Formula & Space group & Case & Functional & V/N [Å^3/atom] & experimental value \\
\hline
CrYB$_4$ & Cmmm, no. 65 & - & r2SCAN & 9.7 & CrYB4 (Pbam): volume 9.87 Å³/atom (diffraction) \\
C$_2$Cl$_4$N$_3$P & Cmcm, no. 63 & - & PET-OMat-S+D3(BJ) (machine-learned potential) & 19.5 & - \\
Ba2CaS3 & P-3m1 & - & HSE06 & 29.4 & - \\
Ni$_3$Co & P-6m2, no. 187 & +1% biaxial strain in the (0001) plane & MEAM (force field) & 11.1 & - \\
NiCo$_5$Ir & Cmmm, no. 65 & - & PBEsol & 11.0 & - \\
C$_{14}$H$_{12}$Cl$_6$Si$_2$ & P-1, no. 2 & +1% biaxial strain in the (001) plane & rVV10 & 13.2 & unstrained C14H12Cl6Si2 (P-1): volume 13.78 Å³/atom (293 K, diffraction) \\
Cd2Ga2O5 & R3m & - & BEEF-vdW & 13.3 & - \\
PdHfP & P-62m, no. 189 & - & r2SCAN & 15.7 & - \\
rorisite (CaFCl) & P4/nmm & +2.4% biaxial strain in the (001) plane & HSE06 & 17.6 & unstrained CaFCl (P4/nmm): volume 17.23 Å³/atom (diffraction) \\
AlWO$_4$ & Immm, no. 71 & at 5 GPa & PET-MAD-S 1.6 (machine-learned potential) & 9.9 & AlWO4 (C2/m) at ambient pressure: volume 9.78 Å³/atom (diffraction) \\
ordered Sr$_{0.5}$Ca$_{0.5}$SnO$_3$ & P4/mmm, no. 123 & - & SevenNet-0 (machine-learned potential) & 13.7 & - \\
C$_{12}$H$_{16}$NiO$_2$S$_8$ & P-1, no. 2 & - & HSE06+D3(BJ) & 12.0 & volume 12.35 Å³/atom (150 K, diffraction) \\